{"formula": "Ge3Si5", "sg": "Pm", "xc": "DFT (PBE)", "volume [Å3/atom]": 21.7}
{"formula": "cubic perovskite rubidium lead bromide", "xc": "PBE+D3(BJ)", "volume [Å3/atom]": 40.9}
{"formula": "niobium vanadium oxide (NbVO5)", "sg": "Cm", "case": "under biaxial strain of -2.4% in the (001) plane", "xc": "DFT (r2SCAN)", "volume [Å3/atom]": 12.9}
{"formula": "strontium hafnium lead oxide (Sr2HfPbO6)", "sg": "P4/mmm", "xc": "MACE-MPA-0 (machine-learned potential)", "volume [Å3/atom]": 14.9}
{"formula": "K2Ni3MnF12", "sg": "R-3m", "xc": "PBE+U", "volume [Å3/atom]": 15.2}
{"formula": "ReMoS2Se2", "sg": "P-6m2", "case": "ε_[1-100] = +0.5%, uniaxial", "xc": "PBE+D3(BJ)", "volume [Å3/atom]": 18.1}
{"formula": "Nb-Ta-Ru compound Nb2Ta3Ru3", "sg": "R-3m", "case": "under 6 GPa", "xc": "PET-OMat-S (machine-learned potential)", "volume [Å3/atom]": 16.5}
{"formula": "Ni3As4O6F6", "sg": "I-43m", "xc": "PBE+U", "volume [Å3/atom]": 13.7}
{"formula": "strontium cobalt iridium oxide (Sr3CoIrO6)", "sg": "R-3c", "case": "under biaxial strain of +3% in the (0001) plane", "xc": "CHGNet 0.3.0 (machine-learned potential)", "volume [Å3/atom]": 14.4}
{"formula": "sodium lanthanum zirconium oxide (NaLaZr2O6)", "sg": "Fm-3m", "xc": "MACE-MPA-0 (machine-learned potential)", "volume [Å3/atom]": 14.4}
{"formula": "Sr-Ag compound SrAg5", "sg": "P6/mmm", "xc": "PET-OMat-S (machine-learned potential)", "volume [Å3/atom]": 22.4, "measured": "volume = 21.47 Å³/atom (diffraction)"}
{"formula": "ScSn2", "sg": "I41/amd", "xc": "PET-OMat-S (machine-learned potential)", "volume [Å3/atom]": 23.8}
{"formula": "AlBiO2Te", "sg": "I4mm", "xc": "DFT (PBE)", "volume [Å3/atom]": 19.4}
{"formula": "molybdenum", "case": "under 5 GPa", "xc": "MEAM (force field)", "volume [Å3/atom]": 15.3, "measured": "Mo (Im-3m) at ambient pressure: volume = 15.59 Å³/atom (diffraction)"}
{"formula": "hafnium zirconium nitride (HfZrN2)", "sg": "R-3m", "xc": "DFT (PBEsol)", "volume [Å3/atom]": 11.6}
{"formula": "molybdenum tungsten telluride (MoWTe4)", "sg": "P-6m2", "xc": "rev-vdW-DF2", "volume [Å3/atom]": 25.4}
{"formula": "SnGeSi", "sg": "C2/m", "case": "under biaxial strain of -0.5% in the (001) plane", "xc": "DFT (PBEsol)", "volume [Å3/atom]": 25.1}
{"formula": "Sn3C2Ge", "sg": "P63mc", "case": "under biaxial strain of -0.75% in the (0001) plane", "xc": "revTPSS", "volume [Å3/atom]": 19.6}
{"formula": "2H-gallium phosphide", "xc": "DFT (PBEsol)", "volume [Å3/atom]": 20.1, "measured": "GaP (F-43m): volume = 20.24 Å³/atom (diffraction)"}
{"formula": "PbSiAs2", "sg": "R3m", "xc": "PBE+D3(BJ)", "volume [Å3/atom]": 28.4}
{"formula": "Mg-Pd compound Mg2Pd", "sg": "P6222", "xc": "PET-OMat-S (machine-learned potential)", "volume [Å3/atom]": 19.2}
{"formula": "HgBiO2", "sg": "P63/mmc", "case": "at 1.5 GPa", "xc": "BLYP", "volume [Å3/atom]": 20.1}
{"formula": "nordenskiöldine (CaB2SnO6)", "case": "under 8 GPa", "xc": "PET-OMAD-S (machine-learned potential)", "volume [Å3/atom]": 10.3, "measured": "CaB2SnO6 (R-3) at ambient pressure: volume = 10.96 Å³/atom (diffraction)"}
{"formula": "Ta-Fe-Al compound TaFeAl10", "sg": "P312", "xc": "DFT-LDA", "volume [Å3/atom]": 14.6}
{"formula": "WP2", "sg": "P63/mmc", "xc": "DFT-LDA", "volume [Å3/atom]": 16.0, "measured": "WP2 (Cmc21): volume = 14.64 Å³/atom (diffraction)"}
{"formula": "cobalt palladium nickel germanide (Co2PdNiGe4)", "sg": "Pm", "case": "under biaxial strain of +0.75% in the (001) plane", "xc": "DFT (PBEsol)", "volume [Å3/atom]": 13.7}
{"formula": "NbW3S8", "sg": "P-6m2", "case": "+1% uniaxial strain along [0001]", "xc": "GFN1-xTB (tight binding)", "volume [Å3/atom]": 17.1}
{"formula": "Al2TeSe", "sg": "R3m", "xc": "optB88-vdW", "volume [Å3/atom]": 28.6}
{"formula": "ScInGa2O6", "sg": "R3", "case": "+1.5% biaxial strain in the (0001) plane", "xc": "DFT (PBEsol)", "volume [Å3/atom]": 11.0}
{"formula": "sodium silver antimonide (NaAg4Sb2)", "sg": "R-3m", "xc": "PET-OMAD-S (machine-learned potential)", "volume [Å3/atom]": 21.9}
{"formula": "strontium niobium tungsten oxide (Sr2NbWO6)", "sg": "P4/m", "case": "under 12 GPa", "xc": "DFT (PBEsol)", "volume [Å3/atom]": 12.0}
{"formula": "Pt-Mn-Ga compound Pt2MnGa", "sg": "Fm-3m", "xc": "MACE-MPA-0 (machine-learned potential)", "volume [Å3/atom]": 15.1}